## TiAl (#187), biaxial ε∥ = +1%, (0001) plane
DFT-LDA results
volume: 15.9 Å³/atom

## HfGeO4 (#65)
DFT (PBE) results
volume: 11.4 Å³/atom
experimental value: HfGeO4 (I41/a): volume 10.34 Å³/atom (diffraction)

## TaAl2 (#65)
DFT (PBEsol) results
volume: 15.8 Å³/atom

## TiWCo4 (#216), biaxial ε∥ = +0.75%, (111) plane
DFT (PBE) results
volume: 12.2 Å³/atom

## AgP2 (#14), biaxial ε∥ = +2%, (001) plane
DFT (PBEsol) results
volume: 18.6 Å³/atom
experimental value: unstrained AgP2 (P21/c): volume 18.76 Å³/atom (diffraction)

## B2NAs (#160)
GFN1-xTB (tight binding) results
volume: 9.7 Å³/atom

## ordered Sn0.25Si0.75 (#6)
GFN1-xTB (tight binding) results
volume: 24.2 Å³/atom

## ordered Mg0.5Cd0.5Se (#160), biaxial ε∥ = +1%, (10-10) plane
DFT (PBE) results
volume: 28.6 Å³/atom